First-principles data

When hcp Re in P63/mmc, no. 194 is calculated with AM05, the volume is 14.5 Å³/atom. Experimentally, it has a volume of 14.71 Å³/atom (diffraction).